{"formula": "Li2TlYO4", "sg": "#119", "xc": "HSE06", "theoretical smallest valence-to-conduction band separation at the same k-point [eV]": 2.87}
{"formula": "PdP2", "sg": "#15", "xc": "HSE06", "theoretical smallest valence-to-conduction band separation at the same k-point [eV]": 1.39}
{"formula": "Ca3Sn4Te7", "sg": "#146", "xc": "HSE06", "theoretical smallest valence-to-conduction band separation at the same k-point [eV]": 1.51}
{"formula": "KBrCl2", "sg": "#61", "xc": "r2SCAN+rVV10", "theoretical smallest valence-to-conduction band separation at the same k-point [eV]": 2.91}
{"formula": "MgCd2MoO6", "sg": "#146", "xc": "HSE06", "theoretical smallest valence-to-conduction band separation at the same k-point [eV]": 3.39}
{"formula": "K3Pb3BiO6", "sg": "#146", "xc": "r²SCAN", "theoretical smallest valence-to-conduction band separation at the same k-point [eV]": 2.28}
{"formula": "O3-NaRhO2", "xc": "HSE06", "theoretical smallest valence-to-conduction band separation at the same k-point [eV]": 3.34, "expt.": "band gap = 1.8 eV (298 K, UV-vis diffuse reflectance)"}
{"formula": "ICl", "sg": "P21/c", "xc": "r2SCAN+rVV10", "theoretical smallest valence-to-conduction band separation at the same k-point [eV]": 2.01}
{"formula": "LiGeBr3", "sg": "#148", "xc": "PBE", "theoretical smallest valence-to-conduction band separation at the same k-point [eV]": 3.03}
{"formula": "CsKSnF4", "sg": "#62", "xc": "HSE06", "theoretical smallest valence-to-conduction band separation at the same k-point [eV]": 2.50}
{"formula": "CsCuThSe3", "sg": "#63", "xc": "HSE06", "theoretical smallest valence-to-conduction band separation at the same k-point [eV]": 2.60}
{"formula": "CdSiSe3", "sg": "#122", "xc": "HSE06", "theoretical smallest valence-to-conduction band separation at the same k-point [eV]": 2.89}
{"formula": "GaSe", "sg": "P-6m2", "xc": "HSE06", "theoretical smallest valence-to-conduction band separation at the same k-point [eV]": 2.22, "mass per unit volume [g/cm3]": 4.50, "energy relative to competing phases [meV/atom]": -113, "expt.": "smallest direct gap = 2.13 eV (ε, single crystal, 4.2 K, magneto-optical absorption); GaSe (hexagonal (lamellar)): density = 5.01 g/cm³"}
{"formula": "NaBiNb2O7", "sg": "P212121", "xc": "HSE06", "theoretical smallest valence-to-conduction band separation at the same k-point [eV]": 4.11, "theoretical E_gap with SO coupling [eV]": 3.98, "mass per unit volume [g/cm3]": 5.46, "energy relative to competing phases [meV/atom]": 31}
{"formula": "BaAg2TiS4", "sg": "I-42m", "xc": "HSE06", "theoretical smallest valence-to-conduction band separation at the same k-point [eV]": 1.43}
{"formula": "PaO(IO4)", "sg": "Pna21", "xc": "HSE06", "theoretical smallest valence-to-conduction band separation at the same k-point [eV]": 4.34, "theoretical E_gap with SO coupling [eV]": 3.96}
{"formula": "AgCNO", "sg": "Cmcm", "xc": "HSE06", "theoretical smallest valence-to-conduction band separation at the same k-point [eV]": 3.47}
{"formula": "HgZnAsO4", "sg": "#12", "xc": "HSE06", "theoretical smallest valence-to-conduction band separation at the same k-point [eV]": 4.28}
{"formula": "CsNa2Au3Bi2", "sg": "#164", "xc": "HSE06", "theoretical smallest valence-to-conduction band separation at the same k-point [eV]": 0.36}
{"formula": "NbO2Cl", "sg": "#40", "xc": "HSE06", "theoretical smallest valence-to-conduction band separation at the same k-point [eV]": 3.84}
{"formula": "LiAg(SO4)2", "sg": "#14", "xc": "HSE06", "theoretical smallest valence-to-conduction band separation at the same k-point [eV]": 2.11}
{"formula": "Hg2WO4", "sg": "C2/c", "xc": "HSE06", "theoretical smallest valence-to-conduction band separation at the same k-point [eV]": 2.87}
{"formula": "Ba2OBr2", "sg": "Ibam", "xc": "HSE06", "theoretical smallest valence-to-conduction band separation at the same k-point [eV]": 4.59}
{"formula": "TiGe2O6", "sg": "#136", "xc": "HSE06", "theoretical smallest valence-to-conduction band separation at the same k-point [eV]": 3.27}
{"formula": "Cu2GaBSe4", "sg": "#82", "xc": "HSE06", "theoretical smallest valence-to-conduction band separation at the same k-point [eV]": 2.11}
{"formula": "tetragonal CsPb2Br5", "sg": "I4/mcm", "xc": "HSE06+D3", "theoretical smallest valence-to-conduction band separation at the same k-point [eV]": 4.09, "mass per unit volume [g/cm3]": 6.02, "energy relative to competing phases [meV/atom]": -12}
{"formula": "Ge2Sb2Se3S2", "sg": "Cm", "xc": "HSE06", "theoretical smallest valence-to-conduction band separation at the same k-point [eV]": 0.35, "theoretical E_gap with SO coupling [eV]": 0.28}
{"formula": "chalcopyrite LiGaTe2", "xc": "HSE06", "theoretical smallest valence-to-conduction band separation at the same k-point [eV]": 2.64, "expt.": "band gap = 2.31 eV (chalcopyrite)"}
{"formula": "HAsO2", "sg": "#33", "xc": "HSE06", "theoretical smallest valence-to-conduction band separation at the same k-point [eV]": 5.22}
{"formula": "IrPS", "sg": "#31", "xc": "HSE06", "theoretical smallest valence-to-conduction band separation at the same k-point [eV]": 2.91}
{"formula": "Sn2SBr2", "sg": "#164", "xc": "HSE06", "theoretical smallest valence-to-conduction band separation at the same k-point [eV]": 1.23}
{"formula": "LiSi6S", "sg": "R-3m", "xc": "HSE06", "theoretical smallest valence-to-conduction band separation at the same k-point [eV]": 2.07}